Simulation summary

Within DFT (r2SCAN), half-Heusler ThRhSb is found to have a r²SCAN bandgap excluding SOC of 0.92 eV.
Cs2KTlBr6 (Fm-3m) was studied in DFT (r2SCAN), where its r²SCAN bandgap excluding SOC equals 1.93 eV.
Li2TlAsBr6 (R-3, #148) was studied in DFT (r2SCAN), where its r²SCAN bandgap excluding SOC equals 2.55 eV.
Within DFT (r2SCAN), Li8Sb2Po (Immm) is found to have a r²SCAN bandgap excluding SOC of 1.32 eV.
Within DFT (r2SCAN), Rb2Hg2Te2Se (C2/m) is found to have a r²SCAN bandgap excluding SOC of 0.63 eV.
Within DFT (r2SCAN), BaAt2·2H2O (C2/c) is found to have a r²SCAN bandgap excluding SOC of 3.27 eV.
Al2GeO4(OH)2 (C2/c, #15) was studied in DFT (r2SCAN), where its r²SCAN bandgap excluding SOC equals 5.08 eV.
Within DFT (r2SCAN), PtP4F12 (I-43m, #217) is found to have a r²SCAN bandgap excluding SOC of 5.55 eV.
Within DFT (r2SCAN), K2Li2CeO4 (C2/m, #12) is found to have a r²SCAN bandgap excluding SOC of 2.62 eV.
Experimentally, In4Sn3O12 (phase not stated) has an optical gap of 3.5 eV (film, 1e+21 carriers per cm³, 298 K, rough value, sputtered at room temperature, degenerate n-type, optical transmission). Within DFT (r2SCAN), In4Sn3O12 (P1, #1) is found to have a r²SCAN bandgap excluding SOC of 1.80 eV.
In experiments on OsP4 (P21/c), the band gap is 0.4 eV (r, CdP4 type, powder, 300 to 500 K, thermal gap, twice the resistivity activation energy, resistivity vs temperature). alpha-OsP4 (P21/c) was studied in DFT (r2SCAN), where its r²SCAN bandgap excluding SOC equals 0.83 eV.
ordered Cs0.5Rb1.5Se (Pmc21, #26) was studied in DFT (r2SCAN), where its r²SCAN bandgap excluding SOC equals 2.47 eV.
Within DFT (r2SCAN), AgBiO(SeO4) (C2/c, #15) is found to have a r²SCAN bandgap excluding SOC of 1.04 eV.
Within DFT (r2SCAN), CdSb2S4 (C2/m, #12) is found to have a r²SCAN bandgap excluding SOC of 1.48 eV.
FrGeH3 (Pmn21, #31) was studied in DFT (r2SCAN), where its r²SCAN bandgap excluding SOC equals 2.22 eV.
Measurements on CaSnN2 (R-3m) find a band gap of 2.3 eV (UV-vis diffuse reflectance). CaSnN2 (I-42d, #122) was studied in DFT (r2SCAN), where its r²SCAN bandgap excluding SOC equals 1.71 eV.